First-principles data

| Compound | Symmetry | Case | Theory | Remark | Result | lab value |
|---|---|---|---|---|---|---|
| Ta4TeSe7S | P3m1 | - | r2SCAN+D4 | - | theoretical E<sub>gap</sub> 0.0 eV | - |
| Hf<sub>2</sub>GaAl | P2<sub>1</sub>/c | - | DFT (r2SCAN) | - | root mean square Fermi velocity 3.61 10⁵ m/s; intraband plasma frequency for a-axis polarisation 2.94 eV; b-axis plasma energy ħω_p 2.94 eV; ħω_p,c 2.28 eV | - |
| DyAg3Te3 | R-3 | - | r2SCAN+rVV10 | - | volume 27 A^3/atom | - |
| α-SrSiO<sub>3</sub> | - | (10-1) surface plane | band alignment in G0W0 (on r2SCAN's bands) | - | ionisation energy of the most stable surface (G₀W₀) 9.19 eV; electron affinity χ of the lowest-energy surface from G_0W_0 1.31 eV | - |
| NaYAg<sub>2</sub> | P4/nmm | - | r2SCAN+rVV10 | - | elastic shear modulus 17 GPa; Young's modulus of elasticity 42 GPa | - |
| GdTiTaO<sub>6</sub> | P2<sub>1</sub>/c | - | DFT (r2SCAN) | - | Young's modulus of elasticity 208 GPa | - |
| Pb3HgRu4O14 | R-3m | neutral O vacancy, O-rich | DFT-PBEsol | - | formation enthalpy 0.6 eV | - |
| monoclinic Gd<sub>2</sub>MoO<sub>6</sub> | - | (42-1) surface plane | DFT (r2SCAN) | - | E<sub>ads</sub>(H) on an anion -0.76 eV | - |
| LiW<sub>4</sub>Si<sub>9</sub>P<sub>15</sub> | Cmc2<sub>1</sub> | spin polarisation off | r2SCAN+rVV10 | - | volume 19 A^3/atom | - |
| CuHgCdTe<sub>3</sub> | C2/m | (001) surface plane | r2SCAN+rVV10 | - | surface energy γ 0.2 J m-2 | - |
| K<sub>2</sub>Zn<sub>3</sub>Se<sub>4</sub> | Ibam | - | hybrid DFT (HSE06) | - | theoretical E<sub>gap</sub> 2.9 eV | K2Zn3Se4 (P2/c): band gap 3.0 eV (powder, diffuse reflectance) |
| In<sub>4</sub>TiSe<sub>4</sub>S<sub>4</sub> | R3m | silver interstitial (Ag<sub>i</sub>) | r2SCAN+rVV10 | - | change in cell volume induced by one extra silver atom 27.6 Å³; net cell magnetic moment change ΔM for one added Ag atom 0.93 Bohr magnetons | - |
| KFeMo<sub>2</sub>O<sub>8</sub> | P-3m1 | - | r2SCAN+U | - | mass per unit volume 3.48 g/cc; energy relative to competing phases -7 meV/atom | KFeMo2O8 (P-3c1): density 3.48 g/cm³ (X-ray density) |
| NaMg2AlB4 | P63/mmc | face: (0 0 1) | r2SCAN, with faces that a learned potential relaxed and DFT didn't | - | nanoparticle formation energy ΔE<sub>f</sub> at a size of 5 nm, using slab models relaxed only with a machine-learned interatomic potential 0.051 eV per atom | - |
| Ag<sub>4</sub>Ru<sub>4</sub>O<sub>13</sub> | P2/c | - | DFT (r2SCAN) | - | volume 12 A^3/atom | - |
| Cu7HgTeI7 | R3m | - | DFT (r2SCAN) | - | mass per unit volume 6.04 g/cc; energy relative to competing phases 50 meV/atom; atomization energy per atom 2.60 eV per atom | - |
| La<sub>3</sub>AsTe<sub>3</sub> | R3c | - | derived from a search for surface states (r2SCAN+rVV10) | - | semi-local surface gap normalised to the bulk value, E<sub>g</sub>,surf/E<sub>g</sub>,bulk 97 % | - |
| PrUP<sub>2</sub> | P4/mmm | hydrogen interstitial (H<sub>i</sub>) | DFT (r2SCAN) | 4f moments left out | binding energy of a single interstitial H atom -0.31 eV; change in cell volume induced by one extra hydrogen atom -1.3 Å³; net cell magnetic moment change ΔM for one added H atom -0.57 Bohr magnetons | - |
| In<sub>3</sub>Se<sub>4</sub>S | Cm | - | r2SCAN+rVV10 | - | ΔE<sub>f</sub> -0.6 eV per atom | - |
| Ni7Pd2 | Immm | double counting: fixed, kelvin: 600 | r2SCAN+DMFT at 600 K with a fixed double counting, paramagnetic | - | theoretical paramagnetic-phase band gap from dynamical mean-field theory 0.0 eV; largest screened local moment along one axis from paramagnetic DMFT 0.38 Bohr magnetons; largest DMFT instantaneous local moment m<sub>inst</sub> along the spin quantisation axis 1.03 Bohr magnetons | - |
| KAg<sub>3</sub>Zn<sub>2</sub>Cl<sub>8</sub> | P-43m | - | DFT (r2SCAN) | - | net magnetic moment μ 0.0 μ_B/atom | - |
| Mg2SnGeAs4 | I-42m | (102) surface | r2SCAN+rVV10 | - | ionization energy 5.3 eV | - |
| InS | Pbca | - | DFT (r2SCAN) | - | ΔE<sub>f</sub> -0.7 eV per atom | InS (Pnnm): formation enthalpy -138.1 kJ/mol (298.15 K) |
| Ra<sub>2</sub>Zr<sub>6</sub>N<sub>9</sub> | P-1 | - | DFT (r2SCAN) | - | volume 16 A^3/atom | - |